Calculated properties

LDA gives Heusler GaNbNi2 an E_f of -0.39 eV/atom.
vdW-DF2 predicts that rhombohedral CsGeBr3 has an E_f of -1.24 eV/atom.
rVV10 gives CsVO3 (Pbcm) an E_f of -2.54 eV/atom.
BLYP predicts that In2Li2SiS6 (Cc) has an E_f of -0.92 eV/atom.
r2SCAN+rVV10, corrected for spin-orbit coupling predicts that natrotantite (Ta4Na2O11) has an E_f of -3.03 eV/atom.
r2SCAN+rVV10 gives FeSb2O4 (P42/mbc) an E_f of -1.42 eV/atom.
PBE0 gives CrSmO3 (Pnma) an E_f of -3.07 eV/atom.
HSEsol predicts that Lu5Si3 (P63/mcm) has an E_f of -0.79 eV/atom.
r2SCANh predicts that C15 Pt2Tm has an E_f of -1.25 eV/atom.
r2SCAN-L gives kesterite ZnCu2GeSe4 an E_f of -0.40 eV/atom.
r2SCAN+rVV10 gives pseudo-hollandite Cr5TlSe8 an E_f of -0.82 eV/atom.
PET-OMATPES (a learned potential that was trained on r2SCAN), at its own relaxed structure and not DFT's predicts that YAg (Pm-3m) has an E_f of -0.34 eV/atom. Experimentally, YAg (Pm-3m) has a formation enthalpy of -53.6 kJ/mol.
PET-MAD (a learned potential that was trained on r2SCAN), at its own relaxed structure and not DFT's predicts that wurtzite CdSe (P63mc) has an E_f of -0.76 eV/atom. In experiments on CdSe (P63mc), the formation enthalpy is -144.8 kJ/mol (hexagonal, 298 K).
HSE06 gives MoNa3O4Cl (P4/nmm) an E_f of -2.05 eV/atom.
PBE+D3 gives NdPO4 (P21/c) an E_f of -3.04 eV/atom. As measured, it has a formation enthalpy of -1965 kJ/mol (monazite, powder, 298.15 K, high temperature drop solution calorimetry).
vdW-DF2 gives HgBaS2 (Pmc21) an E_f of -1.25 eV/atom.